DFT results

cubic ordered HfRhSb₀.₇₅As₀.₂₅ (P4̄3m); AM05; calculated lowest direct band-gap energy E_dir 1.223 eV
wurtzite CdTe, ε_biax = -1.6% in the (101̄0) plane; PBEsol; calculated bandgap 0.7 eV; vs measured: CdTe (P63mc): band gap 1.47 eV (film, UV-Vis absorption)
CaMgZn2Se4 (Imm2); r2SCAN; volume 28 Å³ per atom
rhombohedral Cd₆Au (R3̄); SevenNet-l3i5 (machine-learned potential); volume 22 Å³ per atom
tetragonal VCuIn₂ (P4/mmm); PBEsol; D(E) averaged from about 0.2 eV below to about 0.2 eV above E_F 0.585 states/eV per atom; mean Fermi velocity ⟨v_F⟩ 2.883 10⁵ m/s; modulus of rigidity (Hill average) 57.16 GPa; VRH Young's modulus 147.8 GPa; C11 187.0 GPa; C12 73.26 GPa
trigonal LaAg₃Sb₂ (P3̄m1); SevenNet-l3i5 (machine-learned potential); formation energy from the elements -0.4 eV per atom
hexagonal TiMoCo₆ (P6̄m2); LAK (remark: doubtful: it includes the strain energy of another functional's geometry); formation energy from the elements 0.3 eV per atom
orthorhombic Ta₂Mn₂FeAl (Cmcm); PET-OMat-S (machine-learned potential); volume 14 Å³ per atom
trigonal ordered Hf₀.₇₅Ti₀.₂₅Pd₃ (P3̄m1); PBEsol (remark: without LO-TO splitting); highest optical phonon frequency at Γ 229 cm⁻¹
tetragonal Zr₂Co₂Ag (P4/mbm); LDA; formation energy from the elements -0.3 eV per atom
monoclinic TiPtSe₃Te (Cm), at 1.5 gigapascals; vdW-DF-C09; calculated bandgap 0.0 eV
monoclinic Ba₂SiO₄ (P2₁/m), ε_biax = -3.6% in the (100) plane; HSE06; calculated lowest direct band-gap energy E_dir 6.231 eV; ⟨σ_∥⟩ (tension positive) -3.232 GPa